Computed values

1. Cu6Pt4Ni4Sb5 (I-4, no. 82): r²SCAN volume per atom 15 Å³ per atom
2. ordered Mg0.5Zn0.5S (Pna21, no. 33): r²SCAN crystal density 3.02 g/cm3, energy above the convex hull of competing phases 23 meV/atom, cohesive energy 3.58 eV atom⁻¹
3. Hf10C6As5 (P-6m2): r²SCAN volume per atom 15 Å³ per atom
4. Ni3SiP12 (R-3, no. 148): r²SCAN compression modulus 116 GPa
5. Pd3Ni18Ta7 (P21/m, no. 11): r²SCAN magnetic moment 0.0 μB per atom
6. RbSiF5 (P21/c, no. 14): r2SCAN+rVV10 magnetic moment 0.0 μB per atom
7. AlZn2Zr15Sb2 (R-3m, no. 166): r2SCAN+rVV10 crystal density 6.99 g/cm3, energy above the convex hull of competing phases 65 meV/atom, cohesive energy 5.44 eV atom⁻¹, electronic density of states at the Fermi level N(EF) 0.66 per eV per atom
8. Tc2Mo2C3 (10-13) surface (P-6m2, no. 187): r²SCAN surface energy per unit area 3.5 J/m^2
9. IrAlCl6 (Fdd2, no. 43): r2SCAN+rVV10 magnetic moment 0.0 μB per atom
10. Ta5Ge3 (P4mm): r²SCAN volume per atom 17 Å³ per atom
11. GaCuSi2O6 (110) surface (C2/c, no. 15): r²SCAN IP 4.8 eV
12. Ti12Zn5MgO30 (Pm, no. 6): r²SCAN crystal density 4.25 g/cm3, energy above the convex hull of competing phases 17 meV/atom, cohesive energy 6.09 eV atom⁻¹
13. Sc24PoTe12S23 (Pmm2): HSEsol enthalpy of formation -1.9 eV atom⁻¹
14. magnesium monoxide: HSE volume per atom 9 Å³ per atom; vs observed: volume = 9.35 Å³/atom (300 K, diffraction)
15. Lu2O2Te (Amm2, no. 38): r²SCAN volume per atom 19 Å³ per atom
16. TlHo3As4O16 (P-4m2, no. 115): r2SCAN+rVV10 electron density-of-states effective mass 0.48 mₑ, hole density-of-states effective mass 6.53 mₑ, smallest splitting between the lowest and next conduction bands near the conduction band minimum 2.72 eV, smallest principal value of the conduction-band effective mass tensor 0.41 mₑ, m*e along the heaviest axis 0.75 mₑ, magnitude of the exchange splitting of the conduction band edge 0.00 eV
17. Mo2TiInO6 (Amm2, no. 38): r2SCAN0 crystal density 5.22 g/cm3
18. AgSrNa (Cmcm, no. 63): r²SCAN crystal density 3.51 g/cm3, energy above the convex hull of competing phases 22 meV/atom, cohesive energy 2.08 eV atom⁻¹, electronic density of states at the Fermi level N(EF) 0.50 per eV per atom
19. ordered Hf0.5Zr0.5NI0.5Br0.5 (Pm, no. 6), C atom occupying a N lattice site: the study of a defect (r2SCAN+rVV10, along one configuration coordinate) RT width of the acceptor PL band 0.35 eV, Huang-Rhys factor of the defect 5.4
20. TiHf2O6 (P21/c, no. 14): r²SCAN energy above the convex hull of competing phases 34 meV/atom
21. tetragonal hafnium(IV) oxide: r²SCAN crystal density 10.50 g/cm3, energy above the convex hull of competing phases 48 meV/atom, cohesive energy 7.77 eV atom⁻¹; vs observed: HfO2 (phase not stated): density = 10 g/cm³, cohesive energy = 7.815 eV per atom (heats of formation)
22. LiAlSi2P4 (I-4): HSE calculated smallest direct gap 1.94 eV
23. A-type yttrium sesquioxide: r²SCAN volume per atom 14 Å³ per atom; vs observed: Y2O3 (Ia-3): volume = 14.87 Å³/atom (diffraction)
24. strontium pernitride (I4/mmm, no. 139): r2SCAN+rVV10 compression modulus 79 GPa; vs observed: bulk modulus = 78 GPa (298 K, synchrotron powder XRD in a diamond-anvil cell)
25. IrY3C (Cmcm, no. 63): r²SCAN volume per atom 21 Å³ per atom
26. InAcLi2Se4 (P3121, no. 152): a fit to the RPA's screening (on r2SCAN's bands) inverse range of the dielectric screening 1.16 Å⁻¹
27. Pd2MnSn (Fm-3m): r²SCAN Wulff-shape surface energy Σγ_hkl A_hkl/ΣA_hkl 1.14 J/m^2, flatness of the equilibrium crystal habit 1, crystal elongation from the Wulff construction 1, sphericity (Wulff construction) 0.93, formation energy at a particle size of 5 nm -0.380 eV atom⁻¹
28. VSbO2F6 (010) surface (Amm2, no. 38): r2SCAN+rVV10 IE (semilocal DFT) 10.26 eV, electron affinity Eea calculated with a semilocal XC functional 6.71 eV
29. BiZnHgI (Pmma, no. 51): HSE06+D3 magnetic moment 0.0 μB per atom
30. W7ReSi4 (P4/mmm), (001) surface: r²SCAN (remark: on the second side of (001), next to Si) DFT-r2SCAN energy of side-by-side H2O dissociation products -2.30 eV
31. Zr6Sc2C7 (Fm-3m, no. 225): r²SCAN crystal density 5.78 g/cm3, energy above the convex hull of competing phases 116 meV/atom, cohesive energy 7.17 eV atom⁻¹, electronic density of states at the Fermi level N(EF) 0.41 per eV per atom
32. PdP2 (C2/c): r²SCAN magnetic moment 0.0 μB per atom